We ran a learned potential (on structures that it relaxed and DFT didn't) on Ba3Mn2O8 (R-3m, no. 166) (ion: H, by: interstitial, directions: 1) and found that its MLIP migration barrier of interstitial H along the lowest-energy path is 0.355 eV.
When Ca5In2As6 (Pbam, no. 55) is calculated with r²SCAN, the volume per atom is 25.4 Å^3/atom.
We ran r²SCAN on hexagonal Gd2O2S (P-3m1) and found that its volumetric mass density is 7.33 g/cm3, its energy relative to competing phases is -119 meV atom⁻¹ and its cohesive energy E_c is 6.76 eV atom⁻¹. As measured, it has a density of 7.34 g/cm³.
We ran r2SCAN+rVV10 on Cs2PbO2 (P-1, no. 2) and found that its volumetric mass density is 6.04 g/cm3, its energy relative to competing phases is -15 meV atom⁻¹ and its cohesive energy E_c is 3.48 eV atom⁻¹.
We ran r²SCAN on Ta8Sn (I4/mmm, no. 139) and found that its volume per atom is 18.4 Å^3/atom.
We ran HSE on Li8BiMg48Sc7O64 (I4/mmm) and found that its calculated band gap is 4.82 eV.
When CaMgSi2O6 diopside is calculated with r2SCAN+rVV10, the volume per atom is 10.9 Å^3/atom. As measured, it has a volume of 10.98 Å³/atom (diffraction).
When defect chalcopyrite ZnAl2Se4 is calculated with the study of doping limits (r2SCAN+rVV10, against HSE06's band edges), the n-type Fermi-level pinning position below the conduction band edge is 0.49 eV, the E_pin(p-type) − E_VBM is 0.86 eV and the larger of the doping-limit offsets E_C − E_lim(n) and E_lim(p) − E_V is 0.86 eV.
We ran r2SCAN+rVV10 on Ni in an interstitial position (Ni_i) in luzonite-type In0.75Ga0.25As (P-43m, no. 215) and found that its binding energy (BE) of one additional Ni atom is -1.48 eV, its relaxation volume of one Ni interstitial is 8.5 Å^3 and its change in the cell's net magnetic moment due to a single nickel interstitial is 0.00 Bohr magnetons.
We ran HSE on ZnInGaO4 (R3m, no. 160) and found that its calculated E_g^dir is 3.05 eV and its calculated band gap including spin-orbit coupling is 3.04 eV. Experiment gives ZnInGaO4 (R-3m) a band gap of 3.5 eV (single crystal) and a band gap of 3.27 eV (powder, optical gap).
When Na24Er7SbBr48 (P-1, no. 2) is calculated with r2SCAN+rVV10, the enthalpy of formation is -1.85 eV atom⁻¹.
When SrCu9Si4 (001) (I4/mcm, no. 140) is calculated with RPBE, the RPBE-calculated oxygen adsorption energy ΔE_O* is -0.42 eV, the RPBE adsorption energy of CO is -0.74 eV and the RPBE ΔΔE_ads (O − CO) is 0.31 eV.